DFT results

wurtzite HgSe (P63mc) / r2SCAN meta-GGA / shear modulus G: 13 GPa / modulus of elasticity in tension: 37 GPa; vs experiment: HgSe (F-43m): shear modulus = 14.8 GPa (isotropic average of measured elastic constants)
Sc3Bi2Te (No. 139) / r2SCAN meta-GGA / shear modulus G: 38 GPa / modulus of elasticity in tension: 96 GPa
orthorhombic platinum monosilicide / r2SCAN meta-GGA / shear modulus G: 77 GPa / modulus of elasticity in tension: 202 GPa
Al2SnO5 (P-1) / r2SCAN meta-GGA / shear modulus G: 74 GPa / modulus of elasticity in tension: 192 GPa
TiTeS (P3m1) / r2SCAN+D4 / shear modulus G: 20 GPa / modulus of elasticity in tension: 49 GPa
ScZr3 (No. 221) / r2SCAN+rVV10 / shear modulus G: 35 GPa / modulus of elasticity in tension: 93 GPa
Sr3PtZn3 (Imm2) / r2SCAN meta-GGA / shear modulus G: 16 GPa / modulus of elasticity in tension: 42 GPa
Sr4In3 (No. 148) / r2SCAN meta-GGA / shear modulus G: 16 GPa / modulus of elasticity in tension: 41 GPa